bcc W by DFT-PBE => a 3.183 Å, density 18.94 g/cc, ⟨d_NN⟩ 2.756 Å, smallest interatomic separation 2.756 Å; vs lab value: a = 3.155 Å (bcc), density 19.3 g/cm³ (bcc, wire)
Cd2Sn2SSe3 (R3m, No. 160) by DFT (LDA) => a 4.043 Å, c 38.81 Å
Ba3Al3SiGe2 (R32), Zn substituting for Si, 1 in 4 by DFT-PBE => a 7.591 Å, c 15.50 Å, ⟨d_NN⟩ (dopant site, 3-fold coordination) 2.506 Å, relative change in volume per atom 0.874 %
Ge3Si3N8 (C2, No. 5) by DFT (r2SCAN) => a 9.355 Å, unit-cell parameter b 6.632 Å, c 6.572 Å
Ta2NbSi6 (C222, No. 21) by DFT-PBE => a 4.807 Å, unit-cell parameter b 8.327 Å, c 6.602 Å
TiNbSi4 (C2, No. 5), titanium-site hafnium, 1-in-5 replacement by DFT-PBEsol => a 3.541 Å, unit-cell parameter b 13.71 Å, c 3.581 Å, ⟨d_NN⟩ (dopant site, 10-fold coordination) 2.697 Å, relative change in volume per atom 1.488 %
Si-I by DFT-PBE => a 5.475 Å, density 2.273 g/cc, ⟨d_NN⟩ 2.371 Å, mean separation ⟨d⟩ between silicon and its 4 closest neighbors 2.371 Å; vs lab value: a = 5.428 Å, density 2.33 g/cm³ (diamond type)
SnSi2Ge3 (P3m1, No. 156), germanium-site arsenic (next to 4 Si), 1-in-12 replacement by DFT-PBE => a 4.120 Å, c 10.04 Å, ⟨d_NN⟩ (dopant site, 4-fold coordination) 2.522 Å, relative change in volume per atom 0.564 %
AlSb (F-43m, No. 216) by DFT (r2SCAN) => a 6.183 Å; vs lab value: a = 6.136 Å (sphalerite, 298 K)
SrNbO3 (C2/m, No. 12) by DFT (LDA) => a 7.907 Å, unit-cell parameter b 7.911 Å, c 4.015 Å
NbSn2S6 (P-3m1, No. 164), sulfur-site phosphorus (site 3 of 3), 1-in-24 replacement by r2SCAN+D3(BJ) => a 3.574 Å, c 17.64 Å, ⟨d_NN⟩ (dopant site, 3-fold coordination) 2.469 Å, relative change in volume per atom -0.044 %
Ge2Si (I-4m2), Sb substituting for Ge (next to 4 Ge), 1 in 20 by DFT (r2SCAN) => a 3.971 Å, c 16.88 Å, ⟨d_NN⟩ (dopant site, 4-fold coordination) 2.632 Å, relative change in volume per atom 1.874 %
YSc6N7 (C2/m, No. 12), nitrogen-site sulfur (site 4 of 4), S doping level: 14.3% by DFT (r2SCAN) => a 14.49 Å, unit-cell parameter b 3.287 Å, c 8.085 Å, ⟨d_NN⟩ (dopant site, 6-fold coordination) 2.508 Å, relative change in volume per atom 6.981 %
alpha-Mg3Bi2 (P-3m1), Ag substituting for Mg (6-fold site), 1 in 18 by DFT-PBEsol => a 4.668 Å, c 7.254 Å, ⟨d_NN⟩ (dopant site, 6-fold coordination) 3.118 Å, relative change in volume per atom -0.560 %
GeSi3 (Cmcm, No. 63) by DFT (r2SCAN) => a 7.765 Å, unit-cell parameter b 10.97 Å, c 3.886 Å, density 3.148 g/cc, ⟨d_NN⟩ 2.361 Å, minimum interatomic distance excluding H atoms 2.350 Å
ZrNbO4 (P-4m2, No. 115), zirconium-site tantalum, 1-in-4 replacement by DFT-PBEsol => a 3.560 Å, c 5.032 Å, ⟨d_NN⟩ (dopant site, 4-fold coordination) 1.933 Å, relative change in volume per atom -0.438 %
Ti5MoIr6 (Pm, No. 6) by DFT-PBEsol => a 5.408 Å, unit-cell parameter b 4.432 Å, c 7.419 Å
Zn2SSe (Pmn21), As substituting for S, 12.5% As by DFT-PBE => a 3.962 Å, unit-cell parameter b 7.916 Å, c 5.590 Å, ⟨d_NN⟩ (dopant site, 4-fold coordination) 2.412 Å, relative change in volume per atom 0.751 %
vacancy-ordered double perovskite Cs2SnCl6 (Fm-3m, No. 225), cesium-site barium, 1-in-8 replacement by DFT-PBE => a 10.61 Å, ⟨d_NN⟩ (dopant site, 12-fold coordination) 3.529 Å, relative change in volume per atom -3.518 %
TaVC2 (R-3m, No. 166), tantalum-site zirconium, 1-in-7 replacement by DFT-PBEsol => a 3.058 Å, c 14.80 Å, ⟨d_NN⟩ (dopant site, 6-fold coordination) 2.237 Å, relative change in volume per atom 1.001 %
TaMoSe3Te (P3m1, No. 156) by rVV10 => a 3.488 Å, c 13.29 Å
Rh2CdPb3 (Fmm2) by DFT-PBE => a 5.864 Å, unit-cell parameter b 9.588 Å, c 9.390 Å, density 11.82 g/cc, ⟨d_NN⟩ 2.875 Å, smallest interatomic separation 2.860 Å
CdIn6As4Sb3 (P1, No. 1), dopants on mutually distant sites by DFT (r2SCAN) => a 7.688 Å, unit-cell parameter b 11.75 Å, c 11.77 Å, minimum distance between the two cadmium atoms 6.290 Å
WGeSi (I4mm, No. 107), silicon-site indium, 1-in-9 replacement by DFT-PBEsol => a 3.277 Å, c 8.094 Å, ⟨d_NN⟩ (dopant site, 10-fold coordination) 2.739 Å, relative change in volume per atom 2.222 %
CsScBr3 (Pm-3m, No. 221) by DFT-PBEsol => a 5.355 Å, density 4.516 g/cc, ⟨d_NN⟩ 2.899 Å, mean separation ⟨d⟩ between bromine and its 2 closest neighbors 2.677 Å
Mg2CdAs2 (P-4m2, No. 115), magnesium-site silver, Ag doping level: 8.33% by DFT-PBE => a 3.931 Å, c 7.153 Å, ⟨d_NN⟩ (dopant site, 11-fold coordination) 3.116 Å, relative change in volume per atom -0.056 %
CsFeS2 (Imm2, No. 44), sulfur-site nitrogen (6-fold site), 1-in-16 replacement by DFT (r2SCAN) => a 7.172 Å, unit-cell parameter b 11.95 Å, c 5.413 Å, ⟨d_NN⟩ (dopant site, 2-fold coordination) 1.758 Å, relative change in volume per atom -2.129 %
ScZnAlO4 (R3m, No. 160), scandium-site titanium, 1-in-4 replacement by DFT (LDA) => a 3.169 Å, c 25.12 Å, ⟨d_NN⟩ (dopant site, 6-fold coordination) 2.042 Å, relative change in volume per atom -0.903 %
CoV2O6 (C2/m, No. 12) by DFT-PBEsol (remark: doubtful: this method may have relaxed the cell to another structure than the given one) => a 9.789 Å, unit-cell parameter b 3.262 Å, c 6.982 Å; vs lab value: a = 9.254, b = 3.505, c = 6.621 Å (295 K, powder XRD, on the paper's own axes)
MnSe (R-3m, No. 166), manganese-site aluminum, 1-in-14 replacement by DFT-PBE => a 3.804 Å, c 9.378 Å, ⟨d_NN⟩ (dopant site, 6-fold coordination) 2.647 Å, relative change in volume per atom -0.335 %
LiInTi2O6 (R3, No. 146), indium-site tin, 1-in-4 replacement by DFT-PBEsol => a 5.110 Å, c 14.30 Å, ⟨d_NN⟩ (dopant site, 6-fold coordination) 2.150 Å, relative change in volume per atom 0.198 %
MnZn3 (P63/mmc, No. 194) by DFT-PBE => a 5.483 Å, c 4.342 Å, density 7.376 g/cc, ⟨d_NN⟩ 2.678 Å, smallest interatomic separation 2.678 Å; vs lab value: a = 2.75 Å (ε', Ni3Sn type, hcp subcell, metastable quenched phase)